First-principles data

When Al2GaN3 (Cmc21) is calculated with MACE-MPA-0 (machine-learned potential), the V/N is 11.0 Å³ per atom.
When the (010) surface of NbVO5 (Cm) (3.7 Å film) is calculated with PBE, the surface energy is 0.43 J m⁻².
When cubic MgCaGe (F-43m) is calculated with PBE, the E_f is -0.50 eV/atom.
We ran SCAN on rhombohedral Si2Ge3C3 (R3m) and found that its mixing enthalpy with respect to P-43m Si5C3 and P-43m Ge5C3 is 47.66 meV per atom.
Experiment gives SnO2 (rutile, P42/mnm) an ionisation energy of 8.5 eV. We ran HSE06@PBE on the (100) surface of anatase-type SnO2 (I41/amd) (8.0 Å film) and found that its E_vac − E_VBM is 8.25 eV.
We ran PBEsol on a monoclinic ordered Sn0.5Ge0.5Te(010) slab (Cm) (4.3 Å slab) and found that its E_vac − E_VBM is 4.50 eV.
We ran r²SCAN on a hexagonal WTaN2(11-20) slab (P-6m2) (8.7 Å slab) and found that its density of states N(E) averaged over approximately E_F ± 0.2 eV is 0.314 states/eV per atom.
When Al_{Cr} in trigonal Cr2SiTe6 (P-3m1) (12.5% Al-doped) is calculated with vdW-DF-cx, the density of states N(E) averaged over approximately E_F ± 0.4 eV is 0.521 states/eV per atom, the spin polarization near the Fermi level is 30.47 %, the M_tot per cell is 16.79 μ_B and the largest atomic spin magnetic moment is 2.968 μ_B.
When a diaspore-type HGaO2(010) slab (6.0 Å slab) is calculated with PBEsol, the electron affinity is 4.46 eV.
When O_{N} (site 3 of 4) in orthorhombic Zr2Hf5N7 (Immm) (7.14% O-doped) is calculated with LDA, the cell parameter a is 3.167 Å, the b is 4.484 Å, the lattice constant c is 22.23 Å, the doped-site bond distance d_avg, averaged over the 6 nearest neighbours is 2.311 Å and the atomic volume change ΔΩ/Ω_0 is 0.068 %.
We ran PBEsol on monoclinic TiGeSi (C2/c) and found that its cell parameter a is 4.872 Å, its b is 8.362 Å, its lattice constant c is 4.947 Å, its ρ_calc is 5.619 g/cm³, its average nearest-neighbor distance is 2.563 Å and its angle between the a and c axes of the conventional cell is 119.4 deg.
We ran PET-OMAD-S (machine-learned potential) on a two-dimensional (2D) nanosheet of ordered WTe0.75S1.25 and found that its enthalpy of mixing from the two-dimensional end members WTe2 and WS2 of the same structure type is -30.59 meV per atom.
When the (110) surface of IrCoCdSi (P4mm) (6.0 Å film) is calculated with r²SCAN (remark: doubtful: it includes the strain energy of another functional's geometry), the surface energy is 1.68 J m⁻².
Measurements on InTe (Fm-3m) find a = 6.177 Å (298 K). Measurements on InTe (I4/mcm) find a density of 6.29 g/cm³ (298 K). We ran PBE on NaCl-type InTe and found that its cell parameter a is 6.275 Å, its ρ_calc is 6.516 g/cm³, its average nearest-neighbor distance is 3.138 Å and its separation of the closest pair of atoms is 3.138 Å.
We ran HSE06@PBE on a (110) surface slab of AlLiF4 (thickness ≈ 9 Å, H substituted for the outermost F) and found that its E_vac − E_VBM is 8.64 eV.
When Li_{i}^{×} in tetragonal CSi9 (I-4m2) (50 atoms per supercell) is calculated with PBE, the maximum atomic displacement in the host lattice is 0.182 Å.
We ran r2SCAN+D3(BJ)-ATM on Hf_{Zr} in rutile-type ZrO2 (site fraction 1/8) and found that its substitutional energy is -0.22 eV.
When a 2H-Si0.5Ge0.5(11-20) slab (11.9 Å thick hydrogen-passivated film) is calculated with PBE, the electron affinity is 3.36 eV.
When a rhombohedral SnPb4Se5(11-20) slab (R-3m) (8.7 Å slab) is calculated with LDA, the computed E_gap is 0.84 eV.
We ran PBE on a tetragonal AlPt(110) slab (P4/mmm) (13.7 Å slab) and found that its surface energy is 0.82 J m⁻².
In the lab, GaP0.6As0.4 (alloy, F-43m) shows a smallest direct gap of 2.16 eV (polycrystal, 1e+17 carriers per cm³, 300 K, electroreflectance). We ran HSE03 on a rhombohedral ordered GaP0.6As0.4(11-20) slab (R3m) (7.9 Å slab) and found that its computed lowest direct band-gap energy E_dir is 2.181 eV.
We ran PW91 on As_{P} (site 2 of 3) in monoclinic Al2In2P3Sb (Pm) (site fraction 1/12) and found that its computed width of the largest electronic gap close to E_F is 0.734 eV and its computed gap between the highest occupied and lowest unoccupied levels is 0.734 eV.
We ran HSE06@PBE on orthorhombic ordered Ge0.5Si0.5O2 (Pmn21) and found that its computed E_gap is 4.86 eV.
We ran LDA on the (11-20) surface of CoAg (P-6m2) (8.0 Å film) and found that its computed E_gap is 0.00 eV.